First-principles data

| Crystal | Symmetry | System | Method | Remark | Result | measured |
|---|---|---|---|---|---|---|
| tetragonal BiSmCuO₄ | I4mm, no. 107 | [100] axis strained by +2.4%, remaining dimensions unchanged | PBE | - | magnetic moment per atom 0.69 μB per atom | - |
| trigonal HfO₂ (hafnium oxide) | P3̄m1, no. 164 | - | HSE06@PBE | - | theoretical band gap Eg 6.24 eV | HfO2 (phase not stated): band gap = 5.8 eV |
| monoclinic NaAg₄Br₅ | C2/m, no. 12 | biaxial ε∥ = +0.8%, (001) plane | GFN1-xTB (tight binding) | - | CBM effective mass 0.52 m₀ | - |
| cubic perovskite barium titanate | - | - | PBE | - | volume per atom 13.1 Å³/atom | volume = 13.14 Å³/atom (298 K, diffraction) |
| Cr8Mn15B6 | Fm-3m | - | PBE | - | formation enthalpy -0.16 eV per atom | - |
| tetragonal ordered PbHf₀.₅Ti₀.₅O₃ | P4/mmm, no. 123 | P = 20 GPa | PBE | - | theoretical band gap Eg 1.57 eV | - |
| ScGa2Al2N5 | Cm | - | PET-OMat-S+D3(BJ) (machine-learned potential) | - | volume per atom 9.4 Å³/atom | - |
| rhombohedral Co₄NiSi₁₀ | R3̄m, no. 166 | - | PBEsol | - | electronic DOS in a window of about ±0.4 eV centered on the Fermi energy 0.296 states/eV per atom | - |
| monoclinic Ru₃Rh₂ | C2/m, no. 12 | - | SevenNet-l3i5 (machine-learned potential) | - | volume per atom 14.0 Å³/atom | - |
| orthorhombic MnAs (manganese arsenide) | Pnma, no. 62 | biaxial ε∥ = -1%, (001) plane | PET-OMat-S (machine-learned potential) | - | E(ε) − E(0) 2.049 meV/atom; mean biaxial stress (tension positive) -2.361 GPa | - |
| HfMoN2 | P-6m2 | - | PBE | - | electronic DOS in a window of about ±0.2 eV centered on the Fermi energy 0.273 states/eV per atom; average Fermi velocity 2.194 10⁵ m/s | - |
| trigonal YScGaN₃ | P3m1, no. 156 | - | PBE | - | lattice parameter a 3.268 angstrom; cell length c 7.778 angstrom; theoretical density 5.670 g/cm3; mean distance to the closest neighbouring atom 2.265 angstrom | - |
| orthorhombic MnRuPtNi₅ | Immm, no. 71 | - | PBEsol | - | formation enthalpy 0.00 eV per atom | - |
| WC-type tantalum carbide | P6̄m2, no. 187 | - | PBE | without LO-TO splitting | highest Γ-point phonon frequency 496 cm^-1 | - |
| trigonal PbCdS₂ | P3m1, no. 156 | - | PBEsol | - | lattice parameter a 4.153 angstrom; cell length c 7.747 angstrom; theoretical density 5.506 g/cm3; mean distance to the closest neighbouring atom 2.588 angstrom | - |
| 4H-germanium | P6₃/mmc, no. 194 | - | PET-MAD-S 1.6 (machine-learned potential) | - | volume per atom 23.0 Å³/atom | Ge (Fd-3m): volume = 22.63 Å³/atom (298 K, diffraction) |